Li2HfCl6 in R-3
functional: HSE12s
theoretical bandgap: 5.7 eV

zinc-blende GaN, +2% equibiaxial strain in (110)
functional: r2SCAN meta-GGA
remark: without LO-TO splitting
ω_max(Γ): 536 cm^-1
measured: unstrained GaN (F-43m): highest zone-centre phonon = 552 cm⁻¹